Computed values

IrLi₂O₃ [C2/m] (+1% uniaxial strain along [001]) was studied in SevenNet-0 (machine-learned potential), where its volume equals 13.3 Å³ per atom.
Within r²SCAN, MoSi₈Ta₂V [P4/mmm] (remark: doubtful: it includes the strain energy of another functional's geometry) is found to have an energy of formation of -0.38 eV per atom.
Within PBE, O₈Si₂SnTi [Immm] is found to have an energy of formation of -2.26 eV per atom.
Within PBE, O₆ScTiY₂ [I4/m] is found to have a density of states at the Fermi level of 0.440 states/eV per atom, a spin polarisation near the Fermi level of 80.52 % and a largest spin moment on one atom of 0.406 μB.
Within r²SCAN, an atomically thin sheet of BiBr₆V (remark: doubtful: the run may have ended in a false, metastable or unconverged electronic or spin state) is found to have a work function of 6.30 eV.
O₃Se₃Sr₂Zr₂ [Pmmm] was studied in PBE, where its calculated smallest direct gap equals 0.825 eV.
Al₂As₃B [P3m1] was studied in GW (G0W0@PBE), where its calculated smallest direct gap equals 1.053 eV.
Within PBEsol, I₂NbSe₁₆Ta₃ [F222] is found to have a lattice constant a of 12.76 Å, a lattice constant b of 13.31 Å, a lattice constant c of 13.38 Å, a density of 6.295 g/cm³, a mean distance to the nearest neighbour of 2.523 Å and a shortest distance from Ta to its first shell of neighbours of 2.582 Å.
CGe₄ [I4̄m2] was studied in PBE, where its density equals 5.398 g/cm³, its mean distance to the nearest neighbour equals 2.271 Å, its lattice constant a equals 3.742 Å, its lattice constant c equals 26.58 Å and its mean distance from the C site to its 4 nearest neighbours equals 2.139 Å.
PTa [P6̄m2] was studied in PET-OMat-S (machine-learned potential), where its shear modulus (Hill average) equals 126.6 GPa, its Young's modulus (Hill average) equals 313.0 GPa, its elastic constant C11 equals 291.2 GPa, its elastic constant C12 equals 123.2 GPa, its elastic constant C13 equals 135.8 GPa and its elastic constant C33 equals 439.3 GPa.
AgBSn [P6₃/mmc] was studied in PBEsol, where its density equals 7.489 g/cm³, its mean distance to the nearest neighbour equals 2.491 Å, its lattice constant a equals 3.855 Å, its lattice constant c equals 8.181 Å and its mean distance from the Sn site to its 3 nearest neighbours equals 2.226 Å.
Within LDA, anatase HfO₂ [I4₁/amd] (remark: doubtful) is found to have a hole mass (harmonic mean over directions) of 1.077 m_e.
Within rev-vdW-DF2, AlGaInO₆Sc [R3] (-1.5% biaxial strain in the (0001) plane) is found to have a calculated smallest direct gap of 3.202 eV.
Within PET-OMAD-S (machine-learned potential), CoCuTe₄ [P2₁/c] (+1.5% biaxial strain in the (001) plane) is found to have a volume of 22.0 Å³ per atom.
Within RPBE, CuInTe₂ [C2/m] (+1% biaxial strain in the (100) plane) is found to have a density of states within about 0.2 eV of the Fermi level of 0.659 states/eV per atom and a mean Fermi velocity of 5.561 10⁵ m/s.
Within SevenNet-l3i5 (machine-learned potential), KAuRe2O8 [I-4] (remark: without LO-TO splitting) is found to have a top optical phonon of 946 cm⁻¹.
Mo [Im3̄m] was studied in CHGNet 0.3.0 (machine-learned potential), where its volume equals 15.9 Å³ per atom. As measured, it has a volume of 15.58 Å³/atom (diffraction).
AlSe₈V₄ [F4̄3m] (on the lattice of V4AlS8) was studied in PBEsol, where its net moment equals 0.00 μB per atom.
HfO₆Sr₂Zr [I4/m] (-3% biaxial strain in the (110) plane) was studied in PET-OMat-S (machine-learned potential), where its volume equals 13.5 Å³ per atom.
Mg₂PdPt [Fm3̄m] was studied in PBE, where its density of states within about 0.2 eV of the Fermi level equals 0.372 states/eV per atom and its mean Fermi velocity equals 7.667 10⁵ m/s.
Within HSE06, layered CoLiO₂ [R3̄m] (+3% biaxial strain in the (0001) plane, other dimensions held) is found to have a calculated smallest direct gap of 4.223 eV.
Within PBEsol, K4CdP2 [R-3m] (+1.6% uniaxial strain along [11-20], other dimensions held) (remark: doubtful) is found to have a static permittivity of 8.7.
Within WC, an atomically thin sheet of AuCl is found to have a mean electron mass of 3.03 electron masses.
Cu₃In₅SbSn₃ [Amm2] (+0.8% uniaxial strain along [010]) was studied in PBEsol, where its lattice constant a equals 4.477 Å, its lattice constant b equals 9.374 Å, its lattice constant c equals 13.33 Å, its density equals 7.376 g/cm³, its mean distance to the nearest neighbour equals 2.733 Å and its shortest distance from In to its first shell of neighbours equals 2.678 Å.
Within r²SCAN, Ag₃Co₃Sn₂ [R3̄m] (remark: doubtful: it includes the strain energy of another functional's geometry) is found to have an energy of formation of 0.28 eV per atom.
smithsonite (CO₃Zn) (-3.6% uniaxial strain along [0001], other dimensions held) was studied in PBEsol, where its energy relative to the unstrained cell equals 6.853 meV/atom and its uniaxial stress, positive in tension equals -6.076 GPa.
P₂S₆Zr [Fdd2] (-1.2% biaxial strain in the (100) plane) was studied in PET-MAD-S 1.6 (machine-learned potential), where its energy relative to the unstrained cell equals 0.966 meV/atom and its mean in-plane stress, positive in tension equals -0.464 GPa.
N₂NbTa [P3̄m1] was studied in PBEsol, where its energy of formation equals -1.14 eV per atom.
MoO₆W [Cmm2] (started as Cmm2 (form 1)) was studied in PBE (remark: doubtful), where its hole mass (harmonic mean over directions) equals 1.817 m_e.
K2SeBr6 [Fm-3m] (-1% uniaxial strain along [111]) was studied in PBE+D3 (remark: doubtful), where its hole mass (harmonic mean over directions) equals 1.048 m_e.
AlN₈Sc₇ [C2/m] was studied in PBEsol, where its energy of formation equals -1.94 eV per atom.
Within revPBE, Al₂CoRu [P2₁] (+3% biaxial strain in the (100) plane) is found to have a density of states within about 0.2 eV of the Fermi level of 0.796 states/eV per atom.